- Ag₃FeF₈ in P1: PBEsol+U high-frequency dielectric constant 3.42, ε_ionic 2.79, refractive index 1.85, Δn 0.370, sub-bandgap reflectance 0.089, electronic polarisability 21.9 Å³ per formula unit
- Sr₂SnO₄ (distrontium stannate) in Cmce: DFT-HSE06 high-frequency dielectric constant 3.49, refractive index 1.87, Δn 0.018, sub-bandgap reflectance 0.092, electronic polarisability 11.3 Å³ per formula unit
- Li₂BaSiO₄ (barium lithium orthosilicate) in P6₃cm: DFT-HSE06 high-frequency dielectric constant 2.83, refractive index 1.68, Δn 0.002, sub-bandgap reflectance 0.065, electronic polarisability 9.07 Å³ per formula unit
- monoclinic perovskite bismuth scandium oxide: DFT-HSE06 high-frequency dielectric constant 4.92, refractive index 2.22, Δn 0.096, sub-bandgap reflectance 0.143, electronic polarisability 9.31 Å³ per formula unit
- C₂H₉NO₆P₂ in P1̄: DFT-HSE06 high-frequency dielectric constant 2.48, refractive index 1.57, Δn 0.035, sub-bandgap reflectance 0.050, electronic polarisability 13.7 Å³ per formula unit
- AgScSeS in R3m: DFT-r2SCAN high-frequency dielectric constant 8.02, ε_ionic 8.62, refractive index 2.83, Δn 0.017, sub-bandgap reflectance 0.229, electronic polarisability 15.0 Å³ per formula unit
- TlErS₂ in R3̄m: DFT-HSE06 high-frequency dielectric constant 6.46, refractive index 2.54, Δn 0.134, sub-bandgap reflectance 0.189, electronic polarisability 15.5 Å³ per formula unit
- Ba₂MnSe₂F₂ in P4̄m2: r²SCAN and HSE06 high-frequency dielectric constant 4.24, ε_ionic 6.25, refractive index 2.06, Δn 0.184, sub-bandgap reflectance 0.120, electronic polarisability 20.9 Å³ per formula unit
- CaB2N2H10 in C2: r²SCAN and r²SCAN+rVV10 high-frequency dielectric constant 2.81, ε_ionic 2.69, refractive index 1.68, Δn 0.043, sub-bandgap reflectance 0.064, electronic polarisability 10.8 Å³ per formula unit
- KSmPdO3 in C2/m: DFT-r2SCAN high-frequency dielectric constant 5.11, ε_ionic 8.00, refractive index 2.26, Δn 0.536, sub-bandgap reflectance 0.149, electronic polarisability 12.6 Å³ per formula unit
- Sr2CaTe3 in Immm: r²SCAN and r²SCAN+rVV10 high-frequency dielectric constant 5.55, ε_ionic 5.26, refractive index 2.36, Δn 0.001, sub-bandgap reflectance 0.163, electronic polarisability 30.5 Å³ per formula unit
- TeO₂ (tellurium(IV) oxide) in Fdd2: DFT-HSE06 high-frequency dielectric constant 4.21, refractive index 2.05, Δn 0.429, sub-bandgap reflectance 0.119, electronic polarisability 5.91 Å³ per formula unit [experiment: TeO2 (alpha, tetragonal paratellurite, P41212): electronic permittivity 5.38 (single crystal, along c, 300 K, FT-IR reflectance); TeO2 (phase not stated): refractive index 2.35 (visible); TeO2 (tellurite, Pbca): size of the birefringence 0.35 (single crystal, at 671 nm)]
- Ba₃SrSn₄O₁₂ in Pmmm: DFT-r2SCAN high-frequency dielectric constant 4.22, ε_ionic 18.6, refractive index 2.05, Δn 0.000, sub-bandgap reflectance 0.119, electronic polarisability 34.4 Å³ per formula unit
- Ba2SmInSe5 in Cmc21: r²SCAN and r²SCAN+rVV10 high-frequency dielectric constant 6.21, ε_ionic 7.19, refractive index 2.49, Δn 0.099, sub-bandgap reflectance 0.182, electronic polarisability 41.0 Å³ per formula unit
- CaMg₅S₆ in C2/m: DFT-HSE06 high-frequency dielectric constant 4.91, refractive index 2.22, Δn 0.002, sub-bandgap reflectance 0.143, electronic polarisability 30.0 Å³ per formula unit
- CsNdO2 in P63/mmc: DFT-HSE06 high-frequency dielectric constant 3.70, refractive index 1.92, Δn 0.070, sub-bandgap reflectance 0.100, electronic polarisability 9.17 Å³ per formula unit
- SrInAlF6 in P312: DFT-r2SCAN (remark: has imaginary modes) high-frequency dielectric constant 2.32, refractive index 1.52, Δn 0.018, sub-bandgap reflectance 0.043, electronic polarisability 11.6 Å³ per formula unit, max. polar LO freq. 631 cm^-1
- BiOS in I4/mmm: DFT-HSE06 high-frequency dielectric constant 8.11, refractive index 2.85, Δn 0.160, sub-bandgap reflectance 0.231, electronic polarisability 9.38 Å³ per formula unit
- Zn₂GaTaN₄ in Pmn2₁: DFT-HSE06 high-frequency dielectric constant 5.61, refractive index 2.37, Δn 0.088, sub-bandgap reflectance 0.165, electronic polarisability 14.1 Å³ per formula unit
- double perovskite Ca₂LuNbO₆: DFT-r2SCAN high-frequency dielectric constant 4.37, ε_ionic 30.1, refractive index 2.09, Δn 0.027, sub-bandgap reflectance 0.124, electronic polarisability 16.1 Å³ per formula unit
- Al₄GeO₈ in C2/m: DFT-HSE06 high-frequency dielectric constant 2.98, refractive index 1.73, Δn 0.061, sub-bandgap reflectance 0.071, electronic polarisability 12.2 Å³ per formula unit
- BaSnSi₃O₉ in P6̄c2: DFT-r2SCAN high-frequency dielectric constant 2.75, ε_ionic 4.76, refractive index 1.66, Δn 0.020, sub-bandgap reflectance 0.061, electronic polarisability 17.2 Å³ per formula unit [experiment: refractive index 1.685 (pabstite, at 589 nm, in the basal plane)]
- Ca8N4Se in F-43m: DFT-HSE06 high-frequency dielectric constant 7.17, refractive index 2.68, Δn 0.000, sub-bandgap reflectance 0.208, electronic polarisability 48.1 Å³ per formula unit
- YInWO₆ in P4₂nm: DFT-HSE06 high-frequency dielectric constant 4.37, refractive index 2.09, Δn 0.082, sub-bandgap reflectance 0.124, electronic polarisability 14.7 Å³ per formula unit
- Tm₂Ru₂O₇ in Fd3̄m: PBEsol+U high-frequency dielectric constant 7.14, ε_ionic 12.9, refractive index 2.67, Δn 0.000, sub-bandgap reflectance 0.207, electronic polarisability 20.2 Å³ per formula unit
- Ba₂CrO₄ in Pnma: r²SCAN+U and HSE06 (remark: has imaginary modes) high-frequency dielectric constant 3.77, ε_ionic 17.9, refractive index 1.94, Δn 0.085, sub-bandgap reflectance 0.102, electronic polarisability 13.6 Å³ per formula unit
- Hf₂Se₃S in P3̄m1: DFT-HSE06 high-frequency dielectric constant 8.23, refractive index 2.87, Δn 0.806, sub-bandgap reflectance 0.233, electronic polarisability 24.9 Å³ per formula unit
- MgZrIrIn in F4̄3m: DFT-HSE06 high-frequency dielectric constant 17.4, refractive index 4.17, Δn 0.000, sub-bandgap reflectance 0.376, electronic polarisability 14.5 Å³ per formula unit
- RbAu(SO₄)₂ in P1̄: DFT-HSE06 high-frequency dielectric constant 2.93, refractive index 1.71, Δn 0.344, sub-bandgap reflectance 0.069, electronic polarisability 16.6 Å³ per formula unit
- SnSe (stannous selenide) in P2₁/m: r²SCAN and r²SCAN+rVV10 high-frequency dielectric constant 17.4, ε_ionic 35.1, refractive index 4.17, Δn 0.580, sub-bandgap reflectance 0.376, electronic polarisability 10.8 Å³ per formula unit [experiment: SnSe (Pnma): electronic permittivity 16 (single crystal, along c, 295 K, far-infrared reflectance); SnSe (orthorhombic distorted rock salt, Pnma): refractive index 3.9 (300 K)]
- CsDySiS₄ in P2₁2₁2₁: r²SCAN and r²SCAN+rVV10 high-frequency dielectric constant 4.33, ε_ionic 4.58, refractive index 2.08, Δn 0.208, sub-bandgap reflectance 0.123, electronic polarisability 23.1 Å³ per formula unit
- RbB₅O₆(OH)₄·2H₂O in Aea2: r²SCAN and r²SCAN+rVV10 high-frequency dielectric constant 2.14, ε_ionic 2.00, refractive index 1.46, Δn 0.058, sub-bandgap reflectance 0.036, electronic polarisability 18.3 Å³ per formula unit